First-principles data

ReWS<sub>3</sub>Se (space group #156) was studied in PBE+D3(BJ), where its cell length a equals 3.139 Å, its cell parameter along the c axis equals 12.43 Å, its density equals 8.531 g cm⁻³ and its average distance from each atom to its closest neighbor equals 2.422 Å.
PbAg<sub>2</sub>O<sub>2</sub> (space group #15) (-4.5% (001) biaxial strain) was studied in r²SCAN, where its cell length a equals 8.285 Å, its unit cell dimension b equals 8.500 Å, its cell parameter along the c axis equals 6.053 Å, its density equals 8.928 g cm⁻³, its average distance from each atom to its closest neighbor equals 2.126 Å and its distance from silver to the closest atom in its first coordination shell equals 2.097 Å. As measured, PbAg2O2 (C2/c) has b = 8.704 Å (crystal structure refinement, on the paper's own axes).
Within PBE+D3(BJ), ZnNSe3 (space group C2/m) is found to have a cell length a of 5.913 Å, a unit cell dimension b of 10.21 Å, a cell parameter along the c axis of 6.813 Å, a density of 5.393 g cm⁻³, an average distance from each atom to its closest neighbor of 2.027 Å and an angle β between the conventional lattice vectors a and c of 108.7 degrees.
Within rVV10, ReWTe<sub>4</sub> (space group #187) (external pressure of 1 GPa) is found to have a cell length a of 3.637 Å, a cell parameter along the c axis of 13.72 Å, a density of 9.297 g cm⁻³, an average distance from each atom to its closest neighbor of 2.748 Å and an average Te-site bond length (3 nearest neighbors) of 2.748 Å.
Within PBEsol, SnAl<sub>2</sub>SrO<sub>6</sub> (space group #155) (external pressure of 12 GPa) is found to have a cell length a of 5.173 Å, a cell parameter along the c axis of 12.66 Å, a density of 6.049 g cm⁻³, an average distance from each atom to its closest neighbor of 1.926 Å and an average Sn-site bond length (3 nearest neighbors) of 2.035 Å.
Within r²SCAN, TiGeO<sub>4</sub> (space group #216) (external pressure of 4.5 GPa) is found to have a cell length a of 8.057 Å, a density of 2.343 g cm⁻³, a distance from titanium to the closest atom in its first coordination shell of 1.776 Å, a first-shell Ti bond distance (max.) of 1.776 Å and a change in cell volume of -3.817 %.
Mn<sub>2</sub>LaNaO<sub>6</sub> (space group #123) (uniaxially strained by -1.6% along [110]) was studied in PBEsol (remark: not the ground state), where its cell length a equals 3.724 Å, its cell parameter along the c axis equals 7.629 Å, its density equals 5.774 g cm⁻³, its average distance from each atom to its closest neighbor equals 2.012 Å, its distance from lanthanum to the closest atom in its first coordination shell equals 2.581 Å and its first-shell La bond distance (max.) equals 2.660 Å.
InB<sub>3</sub>P<sub>4</sub> (space group #215) (uniaxially strained by +2.4% along [111]) was studied in PBE, where its cell length a equals 4.955 Å, its density equals 3.702 g cm⁻³, its average distance from each atom to its closest neighbor equals 2.106 Å, its distance from indium to the closest atom in its first coordination shell equals 2.371 Å, its first-shell In bond distance (max.) equals 2.377 Å and its mean lateral strain ε<sub>lat</sub> equals -0.453 %.
Within LDA, AlBe (space group #187) (external pressure of 12 GPa) is found to have a cell length a of 2.594 Å, a cell parameter along the c axis of 3.813 Å, a density of 2.690 g cm⁻³, an average distance from each atom to its closest neighbor of 2.424 Å, a distance from beryllium to the closest atom in its first coordination shell of 2.424 Å and a first-shell Be bond distance (max.) of 2.594 Å.
Within r²SCAN, Ba4InNbO8 (space group C2/m) (+3% biaxial strain in the (100) plane) is found to have a cell length a of 13.82 Å, a unit cell dimension b of 4.267 Å, a cell parameter along the c axis of 8.612 Å, a density of 6.094 g cm⁻³, an average distance from each atom to its closest neighbor of 2.217 Å and a distance from indium to the closest atom in its first coordination shell of 2.134 Å.
NbTaLi<sub>2</sub>S<sub>6</sub> (space group #148) was studied in PBEsol, where its cell length a equals 6.217 Å, its cell parameter along the c axis equals 16.52 Å, its density equals 4.325 g cm⁻³, its average distance from each atom to its closest neighbor equals 2.430 Å, its distance from lithium to the closest atom in its first coordination shell equals 2.480 Å and its first-shell Li bond distance (max.) equals 2.636 Å.
Within rev-vdW-DF2, Ge4SSe3 (space group Pm) (at 4 GPa) is found to have a cell length a of 4.147 Å, a unit cell dimension b of 3.799 Å, a cell parameter along the c axis of 10.50 Å, a density of 5.616 g cm⁻³, an average distance from each atom to its closest neighbor of 2.524 Å and a distance from germanium to the closest atom in its first coordination shell of 2.418 Å.
Within r²SCAN, MnCo (space group P-6m2) (-1.5% uniaxial strain along [0001]) is found to have a cell length a of 2.450 Å, a cell parameter along the c axis of 3.856 Å, a density of 9.434 g cm⁻³, an average distance from each atom to its closest neighbor of 2.391 Å, a distance from manganese to the closest atom in its first coordination shell of 2.391 Å and a first-shell Mn bond distance (max.) of 2.450 Å.
HfZrCu2Si4 (space group P4mm) (-1% biaxial strain in the (001) plane) was studied in PBE, where its cell length a equals 3.663 Å, its cell parameter along the c axis equals 9.124 Å, its density equals 6.906 g cm⁻³, its average distance from each atom to its closest neighbor equals 2.538 Å, its distance from hafnium to the closest atom in its first coordination shell equals 2.722 Å and its first-shell Hf bond distance (max.) equals 3.028 Å.
Fe<sub>2</sub>BaOS<sub>2</sub> (space group #59) was studied in PBEsol, where its cell length a equals 3.863 Å, its unit cell dimension b equals 9.447 Å, its cell parameter along the c axis equals 6.469 Å, its density equals 4.630 g cm⁻³ and its average distance from each atom to its closest neighbor equals 2.149 Å. Measurements on Fe2BaOS2 (Pmmn) find a = 3.998, b = 9.546, c = 6.453 Å (1.8 K, neutron powder diffraction, on the paper's own axes).
Within PBEsol, TaLuO<sub>4</sub> (space group #115) (external pressure of 5 GPa) is found to have a cell length a of 3.517 Å, a cell parameter along the c axis of 5.232 Å, a density of 10.78 g cm⁻³, an average distance from each atom to its closest neighbor of 2.070 Å, a distance from tantalum to the closest atom in its first coordination shell of 2.007 Å and a first-shell Ta bond distance (max.) of 2.007 Å. In experiments on TaLuO4 (phase not stated) at ambient pressure, the density is 9.75 g/cm³.
Within PBE, Al<sub>3</sub>GaO<sub>6</sub> (space group #146) (-2.4% (0001) biaxial strain) is found to have a cell length a of 4.755 Å, a cell parameter along the c axis of 13.42 Å, a density of 4.676 g cm⁻³, an average distance from each atom to its closest neighbor of 1.861 Å, a distance from gallium to the closest atom in its first coordination shell of 1.904 Å and a first-shell Ga bond distance (max.) of 2.095 Å.
rhombohedral AlGaIn2O6 (space group R3, no. 146) (+1% [0001] uniaxial strain) was studied in PBEsol, where its cell length a equals 5.192 Å, its cell parameter along the c axis equals 13.71 Å, its density equals 6.573 g cm⁻³, its average distance from each atom to its closest neighbor equals 1.958 Å, its distance from aluminum to the closest atom in its first coordination shell equals 1.894 Å and its first-shell Al bond distance (max.) equals 2.001 Å.
As<sub>3</sub>Sb (space group #6) was studied in PBEsol, where its cell length a equals 4.157 Å, its unit cell dimension b equals 3.922 Å, its cell parameter along the c axis equals 5.734 Å, its density equals 6.177 g cm⁻³, its average distance from each atom to its closest neighbor equals 2.576 Å and its angle β between the conventional lattice vectors a and c equals 94.97 degrees.
Within PBEsol, W<sub>3</sub>Ta<sub>2</sub> (space group #69) (+1.2% (010) biaxial strain) is found to have a cell length a of 3.226 Å, a unit cell dimension b of 4.493 Å, a cell parameter along the c axis of 22.79 Å, a density of 18.36 g cm⁻³, an average distance from each atom to its closest neighbor of 2.750 Å and a distance from tantalum to the closest atom in its first coordination shell of 2.766 Å.
Zn<sub>5</sub>CdS<sub>6</sub> (space group #156) was studied in PBE, where its cell length a equals 3.897 Å, its cell parameter along the c axis equals 19.25 Å, its density equals 4.141 g cm⁻³, its average distance from each atom to its closest neighbor equals 2.369 Å, its distance from cadmium to the closest atom in its first coordination shell equals 2.501 Å and its first-shell Cd bond distance (max.) equals 2.551 Å.
In<sub>2</sub>Sc<sub>4</sub>YN<sub>7</sub> (space group #8) was studied in PBEsol, where its cell length a equals 14.11 Å, its unit cell dimension b equals 3.253 Å, its cell parameter along the c axis equals 7.902 Å, its density equals 5.874 g cm⁻³, its average distance from each atom to its closest neighbor equals 2.244 Å and its angle β between the conventional lattice vectors a and c equals 111.7 degrees.
Within PBEsol, B20 CoGe (space group #198) is found to have a cell length a of 4.568 Å, a density of 9.166 g cm⁻³, an average distance from each atom to its closest neighbor of 2.361 Å and a minimum Co–neighbor distance d<sub>min</sub> of 2.361 Å. When it is measured, a = 4.631 Å (B20 (FeSi type), X-ray powder diffraction). When CoGe (Ni3Sn4 type, C2/m) is measured, the density is 8.24 g/cm³ (pycnometric).
Within PBE, Pd<sub>5</sub>SiSn (space group #160) is found to have a cell length a of 4.258 Å, a cell parameter along the c axis of 22.52 Å, a density of 9.561 g cm⁻³, an average distance from each atom to its closest neighbor of 2.610 Å, a distance from silicon to the closest atom in its first coordination shell of 2.537 Å and a first-shell Si bond distance (max.) of 2.604 Å.